Calculated properties

Task: estimate the r2SCAN+D3(BJ)-ATM result for a sheet of ordered Zr<sub>0.5</sub>Ti<sub>0.5</sub>Te<sub>2</sub>.
Answer: work function 4.94 eV

Task: estimate the DFT-PBEsol result for Sn<sub>3</sub>Zn<sub>2</sub>O<sub>5</sub> (No. 139).
Answer: softest optical mode frequency at q = 0 (negative if unstable) -367.3 cm-1

Q: What does GW (G0W0@PBE) give for LiInNCl (No. 160)?
A: The calculated electronic band gap is 1.84 eV.

Measurements on WO3 (P21/c) find a volume of 13.22 Å³/atom (diffraction).
Q: What does DFT (LDA) give for WO<sub>3</sub> (No. 61)?
A: The cell volume per atom is 13.0 A^3/atom.

Task: estimate the DFT-PBE result for Sr<sub>2</sub>Zn<sub>3</sub>O<sub>5</sub> (No. 71) (at 4 GPa).
Answer: lattice parameter a 3.346 Å, lattice constant b 4.219 Å, lattice parameter c 18.43 Å, ρ<sub>calc</sub> 5.763 g cm⁻³, ⟨d<sub>NN</sub>⟩ 2.123 Å and ⟨d⟩ from the Sr site to its 8 NNs 2.663 Å

Task: estimate the DFT-r2SCAN result for δ-MoN (No. 186) (remark: doubtful: the average over energy may be far from the value at the Fermi level itself, and can even change the other way).
Answer: average DOS within approximately ±0.4 eV of the Fermi level 0.363 states/eV per atom

As measured, unstrained NaBeSb (Ni2In type, P63/mmc) has a = 4.144, c = 9.32 Å (X-ray diffraction) and a density of 3.71 g/cm³ (directly measured density).
Task: estimate the DFT-PBEsol result for NaBeSb (No. 194) (-0.8% (0001) biaxial strain).
Answer: lattice parameter a 4.107 Å, lattice parameter c 9.205 Å, ρ<sub>calc</sub> 3.797 g cm⁻³, ⟨d<sub>NN</sub>⟩ 2.682 Å, shortest Na–neighbor distance in the first coordination shell 3.304 Å and maximum first-shell Na–neighbour separation r<sub>max</sub> 3.304 Å

In the lab, As (R-3m) shows a Young's modulus of 39 GPa.
Task: estimate the DFT-PBE result for simple cubic As.
Answer: average DOS within approximately ±0.2 eV of the Fermi level 0.439 states/eV per atom, average Fermi velocity 15.77 10⁵ m/s, isotropic shear modulus μ (Hill approximation) 39.21 GPa, Hill Young's modulus E<sub>H</sub> 101.0 GPa, single-crystal elastic constant C11 181.2 GPa and single-crystal elastic constant C12 28.50 GPa

Q: What does GFN1-xTB (tight binding) give for ordered Ge<sub>0.75</sub>Sn<sub>0.25</sub> (No. 12) ([001], [010] shear strain component = +1.5%)?
A: The strain energy E<sub>s</sub> is 0.535 meV/atom and the shear stress τ is 0.409 GPa.

Q: What does DFT-PBEsol give for ordered FeS<sub>0.5</sub>Se<sub>0.5</sub> (No. 187) (at 4 GPa)?
A: The volumetric strain is -2.069 %.

Experimentally, CoPd (phase not stated) has an ordered moment of 2 μB (for Co, neutron diffraction).
Task: estimate the DFT-PBEsol result for CoPd (No. 166) (remark: doubtful: the k-mesh, or the interpolation on it, may be too coarse).
Answer: largest atomic spin magnetic moment 1.970 μ_B

Task: estimate the PBE+D3(BJ) result for Ti2Sn3S5Se5 (P3m1) (+3% biaxial strain in the (0001) plane, other dimensions held).
Answer: strain energy E<sub>s</sub> 17.18 meV/atom and mean biaxial stress (tension positive) 3.951 GPa

Q: What does RPBE give for WHfO<sub>4</sub> (No. 30)?
A: The ΔE<sub>f</sub> is -2.36 eV/atom.

In the lab, unstrained BN (P63/mmc) shows an optical gap of 5.96 eV (deep-UV photoluminescence).
Task: estimate the DFT-r2SCAN result for h-BN (P63/mmc) (-1.6% uniaxial strain along [1-100]).
Answer: calculated electronic band gap 4.17 eV

Q: What does PET-MAD-S 1.6 (machine-learned potential) give for Ti<sub>2</sub>Hf<sub>3</sub>Nb<sub>2</sub>C<sub>7</sub> (No. 44) (at 5 GPa)?
A: The cell volume per atom is 11.2 A^3/atom.

Task: estimate the DFT-PBE result for WTa2CN2 (Amm2, orthorhombic) (+3% uniaxial strain along [010], other dimensions held).
Answer: ⟨d<sub>NN</sub>⟩ 2.087 Å, shortest Ta–neighbor distance in the first coordination shell 2.192 Å and maximum first-shell Ta–neighbour separation r<sub>max</sub> 2.216 Å

Task: estimate the WC result for Ge<sub>2</sub>Sc<sub>2</sub>S<sub>2</sub>Te<sub>3</sub> (No. 8).
Answer: cell volume per atom 25.4 A^3/atom

Task: estimate the DFT-r2SCAN result for CaTiO<sub>3</sub> (No. 221) (at the lattice parameters of CaZrO<sub>3</sub>) (remark: doubtful).
Answer: orientationally averaged effective hole mass (harmonic average) 1.339 mₑ

Q: What does DFT-PBE give for Sc4InN5 (R-3m) (+1.6% biaxial strain in the (0001) plane)?
A: The strain energy E<sub>s</sub> is 7.964 meV/atom and the mean biaxial stress (tension positive) is 6.763 GPa.

Q: What does TPSS give for GeBiSb<sub>3</sub>Te<sub>7</sub> (No. 156) (-4.5% (11-20) biaxial strain)?
A: The calculated electronic band gap is 0.00 eV.

Q: What does DFT-PBEsol give for Pb2LaNbO6 (Pmm2) (-3% uniaxial strain along [001])?
A: The maximum first-shell Pb–neighbour separation r<sub>max</sub> is 2.780 Å and the average lateral strain is 0.693 %.

Task: estimate the PET-OMat-S+D3(BJ) (machine-learned potential) result for FeB<sub>2</sub> (No. 62) (-1% (010) biaxial strain) (remark: without LO-TO splitting).
Answer: highest optical phonon frequency at Γ 964 cm-1

Task: estimate the GW (G0W0@PBE) result for Ga4SeS3 (P3m1) (-0.8% biaxial strain in the (0001) plane).
Answer: calculated direct band gap 2.653 eV

In experiments on Li2AgAl (F-43m), the volume is 16.00 Å³/atom (diffraction).
Q: What does PBEsol+D3(BJ) give for Li2AgAl (F-43m)?
A: The cell volume per atom is 14.2 A^3/atom.